First-principles data

Compound, Space group, System, observed, Method, Result
W2B, "I4/mcm, No. 140", "uniaxial [100] strain of +4.5%, laterally clamped", "unstrained W2B (I4/mcm): band gap 0 eV (a metal, no gap)", hybrid DFT (HSE06), theoretical band gap 0.00 eV
HgGaI4, P-1, -, -, r2SCAN+D3(BJ), theoretical smallest direct gap 2.333 eV
ZrSe2Cl2, "C2/m, No. 12", -, -, rev-vdW-DF2, volume 24.8 Å³ per atom
fcc Ir, -, +1.6% (111) biaxial strain, -, hybrid DFT (HSE06), density of states within about 0.2 eV of the Fermi level 0.743 states/eV per atom; mean Fermi velocity 9.269 10⁵ m/s